DFT results

crystal; symmetry; case; measured; functional; remark; volume [Å³ per atom]
β-Li3PO4; Pmn21; -; volume = 9.72 Å³/atom (diffraction); mBEEF; -; 9.5
tetragonal C1 Se2; #136; pressure: 1 GPa; -; CHGNet 0.3.0+D3(BJ) (machine-learned potential); doubtful: it relaxed to a cell whose proportions differ from the given one's by over 8%; 28.1